Calculated properties

We ran GGA-PBEsol on monoclinic InAl2Ga4P4Sb3 in Cm, monoclinic and found that its modulus of rigidity (Hill average) is 37.00 GPa, its VRH Young's modulus is 93.37 GPa, its highest Γ-point phonon frequency of the simulation cell is 418.4 cm-1, its InGa6P4Sb3–InAl6P4Sb3 mixing energy (Cm endmembers as reference) is -8.233 meV per atom, its Poisson's ratio (Voigt–Reuss–Hill average) is 0.262 and its empirical Vickers hardness estimate is 5.587 GPa.
When TiNbB4 in Pmma (2 + 2 superlattice) is calculated with r²SCAN, the mean separation ⟨d⟩ between niobium and its 12 closest neighbors is 2.423 Å.
We ran GGA-PBEsol on monoclinic La3YGePTe2 in Pm, monoclinic and found that its ΔHf is -1.4 eV atom⁻¹.
When hexagonal Ti2RhPtAl2 in P-6m2, hexagonal is calculated with HSE, the bulk modulus K is 174 GPa.
We ran r²SCAN on tetragonal TaCuSi2 in P4/nmm, tetragonal (in the HfCuSi2 lattice) and found that its mean nearest-neighbour distance is 2.554 Å and its mean bond length between the Ta site and its 12 nearest neighbours is 2.842 Å.
When monoclinic In2GaAsSb2 in Cm, monoclinic is calculated with HSE (remark: doubtful: it includes the strain energy of another functional's geometry), the ΔHf is 0.0 eV atom⁻¹.
When Rb2Li2PtO4 in C2/m (on the lattice of K2Li2PtO4) is calculated with r²SCAN, the calculated lowest direct band-gap energy E_dir is 1.780 eV.
We ran HISS on trigonal Nb4CN3 in P-3m1, trigonal and found that its electronic density of states near the Fermi level (within about 0.2 eV) is 0.191 states/eV per atom.
When orthorhombic ordered In0.2Al0.8P in Imm2, orthorhombic (+6.75% shear, axes [100] and [001]) is calculated with r²SCAN, the strain energy is 18.83 meV per atom and the shear stress component is 4.163 GPa.
We ran r²SCAN on hexagonal TaNi2 in P6/mmm, hexagonal and found that its ρ_calc is 12.87 g cm⁻³, its mean nearest-neighbour distance is 2.459 Å, its a is 4.111 Å, its lattice constant c is 2.630 Å and its mean bond length between the Ta site and its 14 nearest neighbours is 2.702 Å.
When monoclinic magnesium tetraphosphide in P2_1/c, monoclinic (at p = 2.5 GPa) is calculated with M06-HF, the calculated band gap is 5.1 eV.
When monoclinic calcium metaniobate in C2/m, monoclinic is calculated with PET-MAD-S 1.6 (machine-learned potential) (remark: without LO-TO splitting), the highest optical phonon frequency at Γ is 845 cm-1. In the lab, CaNb2O6 (Pbcn) shows a highest zone-centre phonon of 904 cm⁻¹ (powder, FT-Raman at room temperature).
When rhombohedral YSc5AlN7 in R3m, rhombohedral (uniaxial ε_[1-100] = -3%, ε⊥ = 0) is calculated with MACE-MPA-0 (machine-learned potential) (remark: without LO-TO splitting), the highest optical phonon frequency at Γ is 673 cm-1.
We ran PET-OMAD-S (machine-learned potential) on rhombohedral Ba2Ag in R-3m, rhombohedral and found that its ΔHf is -0.1 eV atom⁻¹.
When orthorhombic Sc3W2Se in Immm, orthorhombic is calculated with PET-OMAD-S (machine-learned potential) (remark: without LO-TO splitting), the highest optical phonon frequency at Γ is 417 cm-1.
We ran r²SCAN0 on rhombohedral Na3Ag3Sb2 in R-3m, rhombohedral (-1% [0001] uniaxial strain) and found that its V/N is 26 Å^3/atom.
When rhombohedral Hf2Ta3Pt in R-3m, rhombohedral (in the Hf2V3Pt lattice) is calculated with MS2, the calculated band gap is 0.0 eV.
When cubic BaSrAuBi in F-43m, cubic is calculated with r²SCAN, the C44 is 12.23 GPa, the Poisson's ratio (Voigt–Reuss–Hill average) is 0.291, the speed of sound (longitudinal, polycrystalline) is 2.753 km/s, the transverse wave speed cT in a polycrystalline solid is 1.495 km/s and the Debye temperature ΘD from the average sound velocity is 153.2 K.
We ran r²SCAN on orthorhombic Ba2Mn2FeCoP4 in C222, orthorhombic (at p = 3 GPa) and found that its longest Co–neighbour distance in the first coordination sphere is 2.197 Å and its relative change in volume ΔV/V0 is -3.006 %.
We ran GGA-PBEsol on tetragonal La2SbSe in P4/mmm, tetragonal and found that its C13 is 15.37 GPa, its C33 is 170.9 GPa, its C44 is 19.80 GPa, its directionally averaged bare plasma frequency is 3.769 eV, its intraband plasma energy for polarisation parallel to the basal plane is 3.691 eV and its c-axis Drude plasma frequency is 3.921 eV.
We ran BEEF-vdW on rhombohedral Mg2CdZn2O5 in R-3m, rhombohedral (+0.75% [1-100] uniaxial strain) and found that its strain energy is 0.290 meV per atom and its uniaxial stress (tension positive) is 1.349 GPa.
When cubic Ba2RuTaO6 in Fm-3m, cubic is calculated with LDA, the electronic density of states near the Fermi level (within about 0.2 eV) is 0.445 states/eV per atom, the spin polarization around the Fermi energy is -44.96 % and the largest local magnetic moment (spin contribution) is 0.619 Bohr magnetons.
When rhombohedral BiSbAs2 in R3m, rhombohedral is calculated with rVV10, the V/N is 30 Å^3/atom.
We ran LDA on MgTiPtCu in F-43m (on the lattice of MgTiPtPd) and found that its electronic density of states near the Fermi level (within about 0.2 eV) is 0.855 states/eV per atom and its mean Fermi speed is 3.016 10⁵ m/s.